{"compound": "AlBP2", "space_group": "R3m", "system": "at p = 4 GPa", "method": "WC", "atomic volume [Å³/atom]": 15.3}
{"compound": "LuCu2GaS4", "space_group": "I-4", "method": "GGA-PBEsol", "stiffness matrix element C33 [GPa]": 108.8, "stiffness matrix element C44 [GPa]": 19.33, "Poisson's ratio (Hill)": 0.397, "vL (polycrystal) [km/s]": 4.460, "polycrystalline transverse sound velocity [km/s]": 1.844, "ΘD (elastic) [K]": 229.3}
{"compound": "Sr2Mg4BiSb3", "space_group": "Amm2", "method": "HSE06 hybrid DFT", "calculated electronic band gap [eV]": 0.65}
{"compound": "Cu3AsS4", "space_group": "P-43m", "method": "HSE06 hybrid DFT", "atomic volume [Å³/atom]": 18.4, "measured": "Cu3AsS4 (Pmn21): volume = 18.46 Å³/atom (diffraction)"}